DFT results

K2NaAlF6 in Fm-3m | r2SCAN, of the electrons alone, at long wavelengths | birefringence δ: 0.000 | optical index n: 1.399 [measured: refractive index 1.376 (at 589 nm)]
lithium metaphosphate (LiPO3) in #148 | r2SCAN, of the electrons alone, at long wavelengths | birefringence δ: 0.042 | optical index n: 1.427